DFT results

VF2 in P4_2/mnm; GGA-PBE; average volume per atom 12.8 Å^3/atom; vs expt.: volume 12.44 Å³/atom (diffraction)
BN in P-6m2; LDA; average volume per atom 8.5 Å^3/atom; vs expt.: BN (F-43m): volume 5.91 Å³/atom (diffraction)
RhCo3Ni in Imm2; GGA-PBEsol; average volume per atom 11.1 Å^3/atom
Sc2O3 in R-3c; GGA-PBE; average volume per atom 12.0 Å^3/atom; vs expt.: Sc2O3 (Ia-3): volume 11.96 Å³/atom (diffraction)